Ca₃OSi (Imma), biaxial ε∥ = -2%, (001) plane by DFT (PBEsol) => cell volume per atom 19.6 Å^3/atom; vs lab value: unstrained Ca3OSi (Pnma): volume 20.98 Å³/atom (diffraction)
CrNi3Zn2 (P4/mmm) by rev-vdW-DF2 => cell volume per atom 11.5 Å^3/atom
MgO₃Zn₂ (P3m1), at p = 15 GPa by SCAN+rVV10 => cell volume per atom 10.8 Å^3/atom
NiB (I41/amd) by SCAN => cell volume per atom 7.9 Å^3/atom; vs lab value: NiB (Cmcm): volume 8.02 Å³/atom (diffraction)
GaAlBP3 (P3m1), at 4 GPa by rSCAN => cell volume per atom 17.0 Å^3/atom
MoSi₂Zr (Pmc2₁) by DFT-LDA => cell volume per atom 15.3 Å^3/atom
CCaFe (P4/nmm) by DFT-LDA => cell volume per atom 15.3 Å^3/atom
WZnAl2 (I-4m2) by PET-OMat-S (machine-learned potential) => cell volume per atom 14.9 Å^3/atom